DFT results

As measured, Co2FeGa (Fm-3m) has a net moment of 1.26 μB/atom.
Task: estimate the revPBE result for Co2FeGa (Fm-3m).
Answer: net spin moment 1.3 Bohr magnetons per atom

Task: estimate the PBE+D3 result for Sc$_3$CrO$_6$ (R-3) (remark: in its own antiferromagnetic order).
Answer: net spin moment 0.0 Bohr magnetons per atom

Q: What does PBE+D3 give for covellite CuS (P63/mmc)?
A: The net spin moment is 0.0 Bohr magnetons per atom.

Q: What does r2SCAN+D3 give for Dy-211 (BaDy$_2$CuO$_5$) (remark: in its own antiferromagnetic order; 4f moments left out)?
A: The net spin moment is 0.0 Bohr magnetons per atom.

As measured, Sc3In (P63/mmc) has a saturation moment per atom of 0.045 μB (hexagonal).
Task: estimate the rev-vdW-DF2 result for Ni3Sn-type Sc$_3$In.
Answer: net spin moment 0.3 Bohr magnetons per atom

Task: estimate the DFT-HSE06 result for Bi$_3$FeMo$_2$O$_{12}$ (C2/c) (remark: in its own antiferromagnetic order).
Answer: net spin moment 0.0 Bohr magnetons per atom

Q: What does optB88-vdW give for A15 Cr$_3$Ir (remark: in its own antiferromagnetic order)?
A: The net spin moment is 0.0 Bohr magnetons per atom.

Task: estimate the vdW-DF2 result for TiAu$_2$ (I4/mmm) (remark: in its own antiferromagnetic order).
Answer: net spin moment 0.0 Bohr magnetons per atom

In experiments on Ni2MnGa (Fm-3m), the saturation moment per atom is 1.05 μB.
Task: estimate the r2SCAN+rVV10 result for Ni$_2$MnGa (Fm-3m).
Answer: net spin moment 1.2 Bohr magnetons per atom

Q: What does r2SCAN+rVV10 give for CuBa2TeO6 (C2/m, No. 12) (remark: in its own antiferromagnetic order)?
A: The net spin moment is 0.0 Bohr magnetons per atom.

Task: estimate the RPBE result for MnI2 (P-3m1) (remark: in its own antiferromagnetic order).
Answer: net spin moment 0.0 Bohr magnetons per atom

Task: estimate the vdW-DF3-opt2 result for full-Heusler Ru$_2$VGe (remark: in its own antiferromagnetic order).
Answer: net spin moment 0.0 Bohr magnetons per atom